DFT results

Compound, Space group, Case, Theory, Mean atomic volume [Å³/atom], lab value
H1 Li1 O1, "R3m, #160", -, DFT (r2SCAN), 7.6, H1 Li1 O1 (P4/nmm): volume = 9.08 Å³/atom (diffraction)
lithium bismuth niobium oxide Li₂BiNbO₆, "R3, #146", ε_biax = +2% in the (101̄0) plane, MACE-MPA-0+D3(BJ) (machine-learned potential), 11.6, -
Sn, "P6₃/mmc, #194", -, DFT-PBEsol, 35.0, "Sn (I41/amd): volume = 27.06 Å³/atom (298 K, diffraction)"
ordered WS₀.₂₅Se₁.₇₅, "P3m1, #156", -, GFN1-xTB (tight binding), 18.5, -